Simulation summary

| formula | space group | system | method | remark | result | expt. |
|---|---|---|---|---|---|---|
| wurtzite ZnS | P63mc | (10-10) surface, 13.3 Å film | PBE | - | surface energy 0.38 J/m2 | - |
| Al2SnO5 | Cmcm | - | rigid-ion Morse (force field) | - | bulk modulus 190 GPa | - |
| cubic BaSrZrTiO6 | F-43m | Ga substituting for Zr, 1 out of 4 | PBE | - | lattice constant a 8.136 Å; mean distance from the doped site to its 6 nearest neighbours 2.064 Å; change in volume per atom -1.540 % | - |
| trigonal MgZnSe2 | P3m1 | - | PBE0 | - | calculated widest gap near the Fermi level 3.287 eV; calculated gap between filled and empty levels 3.287 eV | - |
| bcc Fe | Im-3m | (111)-oriented surface, 4.0 Å slab | LDA | doubtful: it includes the strain energy of another functional's geometry | surface energy 3.39 J/m2 | Fe (Im-3m): mean surface energy = 1.95 J/m² |
| zinc-blende AlAs | - | - | RPBE | - | calculated band gap 1.61 eV | band gap = 2.16 eV |
| Ti2CN | P4/mmm | (110) surface, 12.9 Å film | rev-vdW-DF2 | doubtful: it includes the strain energy of another functional's geometry | surface energy 1.78 J/m2 | - |
| hexagonal Pr | P63/mmc | (0001)-oriented surface, 8.3 Å slab | PBEsol | doubtful | mean distance to the nearest neighbour 3.114 Å; distance between the film's outermost nuclei 5.387 Å; shortest distance between two atoms 3.114 Å | - |
| orthorhombic ZrTiGe2Si2 | F222 | - | PBEsol | - | density of states within about 0.4 eV of the Fermi level 0.359 states/eV per atom | - |
| rock-salt CdO | - | (001)-oriented surface, 7.1 Å slab | r²SCAN | - | ionization potential 4.99 eV | - |
| orthorhombic IrCuAl2 | Pmmm | neutral vacant Cu site, 32-atom supercell at -3% equibiaxial strain parallel to (100), pure elements as reservoirs | PBE | - | formation energy 0.33 eV | - |
| trigonal CdHg2Te3 | P3m1 | Sb substituting for Te (next to 1 Cd and 3 Hg), 1 out of 12 | PBE | doubtful: it includes the strain energy of another functional's geometry | substitution energy 1.25 eV | - |
| marcasite FeS2 | Pnnm | neutral S-on-Fe antisite, +2% biaxial strain in the (001) plane, 24-atom supercell | PBE | doubtful: the moment doesn't fit the electron count, so bands are partly filled on this k-mesh | net spin moment of the cell 1.149 μB; largest spin moment on one atom 0.180 μB | - |
| argutite (GeO2) | - | (001)-oriented surface, 7.2 Å slab | HSE06@PBE | - | electron affinity 6.19 eV | - |
| zinc-blende AlP | F-43m | Sn substituting for Al, 1 in 27 | PBE | - | lattice constant a 5.518 Å; mean distance from the doped site to its 4 nearest neighbours 2.539 Å; change in volume per atom 0.655 % | - |
| MnZn | Pm-3m | - | LDA | - | density of states within about 0.2 eV of the Fermi level 0.598 states/eV per atom; mean Fermi velocity 2.755 10⁵ m/s; spin polarisation near the Fermi level -62.41 %; largest spin moment on one atom 2.643 μB | Mn0.50Zn0.50 (alloy, β1, CsCl type, Pm-3m): ordered moment = 3.4 μB (for Mn, canted, total Mn moment, neutron diffraction) |
| tetragonal TaTe4 | P4/mcc | - | optB88-vdW | doubtful: it includes the strain energy of another functional's geometry | formation energy -0.12 eV/atom | - |
| monoclinic ScAl5N6 | C2/m | (010)-oriented surface, 13.2 Å slab | vdW-DF-cx | doubtful: it includes the strain energy of another functional's geometry | surface energy 3.81 J/m2 | - |
| monoclinic SnSi13 | Cm | neutral vacant Si site (site 12 of 13), 42-atom supercell | PBEsol | - | calculated gap between filled and empty levels 0.000 eV | - |
| M'-YTaO4 | P2/c | Zr substituting for Y, 1 in 4 | PBE | - | net spin moment of the cell 0.993 μB; largest spin moment on one atom 0.145 μB | - |
| C15b Laves phase MgCu4Sn | - | - | PBEsol | - | lattice constant a 6.971 Å | a = 7.042 Å |
| rhombohedral ZnInAlO4 | R3m | (11-20)-oriented surface, 4.9 Å slab | r²SCAN | - | electron affinity 4.09 eV | - |
| GaAl2N3 | Cm | neutral Al vacancy (site 4 of 4), 36-atom cell | r²SCAN | - | mean outward shift of the defect site's first shell of neighbours 0.213 Å; largest shift of a host atom 0.239 Å | - |
| monoclinic CoPt | C2/m | (001)-oriented surface, 17.7 Å slab | PBEsol | - | magnetic moment 1.13 μB/atom | - |
| hexagonal Ge3Si3N8 | P-6 | C substituting for N (next to 3 Si), dopant: C, 12.5% | PBE+D3 | doubtful | net spin moment of the cell 0.111 μB; largest spin moment on one atom 0.093 μB | - |
| monoclinic MgZnO2 | Cm | Li substituting for Mg, 25% Li-doped, under -2% (10-10) epitaxial strain | PBE | - | lattice constant a 5.776 Å; lattice constant b 3.234 Å; lattice constant c 5.103 Å; mean distance from the doped site to its 4 nearest neighbours 1.993 Å; change in volume per atom -0.956 % | - |
| trigonal W3MoS2Se6 | P3m1 | neutral Mo-on-W antisite (site 3 of 3), 36-atom host supercell, chemical potentials taken from the elemental phases | PBE | doubtful: it includes the strain energy of another functional's geometry | formation energy -0.25 eV | - |
| chalcopyrite CuInS2 | I-42d | (110) surface, 5.9 Å film | PBE | - | ionization potential 5.22 eV | CuInS2 (I-42d): ionisation energy = 5.05 eV |
| monoclinic AlTaN2O | Cc | (010)-oriented surface, 12.2 Å slab | r²SCAN | doubtful: it includes the strain energy of another functional's geometry | surface energy 1.71 J/m2 | - |
| monoclinic SnGe4SeTe4 | Cm | neutral vacant Ge site (site 4 of 4), 30-atom host supercell, chemical potentials taken from the elemental phases | PET-MAD-S 1.6 (machine-learned potential) | doubtful: it includes the strain energy of another functional's geometry | formation energy 0.16 eV | - |
| monoclinic Li2Ga2AlSn | Cm | - | PBE | - | density of states within about 0.4 eV of the Fermi level 0.288 states/eV per atom | - |
| tetragonal Cd2MgSe3 | I-4m2 | (100)-oriented surface, 8.6 Å slab | PBEsol | - | calculated band gap 1.72 eV | - |